Calculated properties

We ran r2SCAN+rVV10 on Mg10MnBi6Te2 (P3m1) and found that its theoretical offset of the lowest direct gap above the band gap Eg in a free-standing single layer is 0.04 eV, its isolated-layer ionization energy IE (work function if metallic) is 4.80 eV, its vacuum-level shift from one side of a freestanding layer to the other is 0.00 eV, its theoretical band gap increase from bulk to freestanding monolayer is 0.08 eV and its total magnetic moment per area of an isolated single layer is 0 μB per nm².
We ran r²SCAN on Ca7Ni13 (P-6m2) and found that its volume is 15.8 Å^3/atom.
When Y2(CN2)3 (R-3c) is calculated with r2SCAN+rVV10, the theoretical minimum direct band gap is 4.48 eV.
When Mo3Mn (Fm-3m) is calculated with r²SCAN, the rigidity modulus is 87 GPa and the modulus of elasticity in tension is 229 GPa.
When Ca3TiOS4 (C2/m) is calculated with r²SCAN, the D_calc is 2.84 g cm⁻³, the decomposition energy ΔEd (compound minus competing phases) is 73 meV per atom, the atomisation energy per atom is 5.22 eV atom⁻¹ and the N(EF) is 0.09 per eV per atom.
We ran HSE06 on Na3Li2Fe3Zr2Ti2O15 (P3) and found that its theoretical minimum direct band gap is 3.38 eV.
We ran r2SCAN+U on Ba2Sr6Ti5Re3O24 (C2/m) and found that its net magnetization is 0.00 μB/atom.
We ran r2SCAN0 on CsPO3 (C2221) and found that its theoretical bandgap is 8.04 eV.
When Sn2VO4F (P2/m) is calculated with r2SCAN+rVV10 (remark: the magnetic order is undecided), the site magnetic moment (max.) is 1.49 μ_B, the net magnetization is 0.22 T and the FM stabilisation energy against the most favourable competing order is 0.0 meV per magnetic atom.
We ran r2SCAN+U+rVV10 on MnSnVO6 (P21212) and found that its volume is 10.5 Å^3/atom.
When YAl3O6 (C2/c) (NM calculation) is calculated with r²SCAN, the formation enthalpy is -3.45 eV atom⁻¹.
When Ba2TiF6 (P21) is calculated with r2SCAN+U, the site magnetic moment (max.) is 1.38 μ_B, the net magnetization is 0.00 T and the FM stabilisation energy against the most favourable competing order is -4 meV per magnetic atom.
When PtSc2S4 (Immm) is calculated with r2SCAN+rVV10, the volume is 20.1 Å^3/atom.
When Cr12O17 (C2) is calculated with r2SCAN+U, the decomposition energy ΔEd (compound minus competing phases) is 59 meV per atom.
When BiB4N4 (R-3m) is calculated with vdW-DF3-opt2, the volume is 14.0 Å^3/atom.
We ran r²SCAN on VRhGa2 (Fm-3m) (NM calculation) and found that its theoretical bandgap is 0.00 eV.
We ran r2SCAN+rVV10 on Cu2P2O7 (Cmcm) and found that its theoretical bandgap is 1.81 eV.
When As2Te3 (P31) is calculated with r2SCAN+rVV10, the bulk modulus B is 20 GPa. Measurements on As2Te3 (C2/m) find a bulk modulus of 24 GPa (powder, high-pressure X-ray diffraction).
We ran r²SCAN on Ga8C (P21/c) and found that its volume is 18.8 Å^3/atom.
When NaReSiO6 (R-3) is calculated with r²SCAN, the theoretical bandgap is 0.91 eV.
When Y2NiSnSe6 (P-31m) is calculated with r2SCAN+rVV10, the net magnetization is 0.00 μB/atom.
When C14 Laves phase NbFe2 (P63/mmc) is calculated with r²SCAN, the site magnetic moment (max.) is 2.61 μ_B, the net magnetization is 1.26 T, the modulus of the electron spin polarization P(EF) is 44 % and the FM stabilisation energy against the most favourable competing order is 25 meV per magnetic atom.
We ran r2SCAN+rVV10 on the (150) surface plane of InGaGe2Te (C2221) and found that its surface energy σ is 0.69 J m-2.
We ran HSE06 on Ba4Zn3Fe2Si3O16 (P1) and found that its theoretical minimum direct band gap is 3.68 eV.
When ramsdellite MnO2 (Pnma) is calculated with r²SCAN, the rigidity modulus is 87 GPa and the modulus of elasticity in tension is 219 GPa.
We ran r²SCAN on alpha-Al4SiC4 and found that its volume is 11.2 Å^3/atom. When it is measured, the volume is 11.20 Å³/atom (298 K, diffraction).
When Zr4IrSi4 (C2/m) is calculated with r²SCAN, the volume is 17.3 Å^3/atom.
We ran r²SCAN on Sc29Ta8Ag38Al5 (I-42m) and found that its formation enthalpy is -0.23 eV atom⁻¹.
We ran r²SCAN on GdIn3O6 (Pcca) and found that its net magnetization is 0.00 μB/atom.
When the (42-1) surface of Sr2Hf3S8 (C2/m) is calculated with r2SCAN+rVV10, the surface energy σ is 0.60 J m-2.
We ran r²SCAN on Co3ZnC (Pm-3m) and found that its net magnetization is 0.00 μB/atom.
When InTiIrO5 (Cc) is calculated with r2SCAN+U, the net magnetization is 0.00 μB/atom.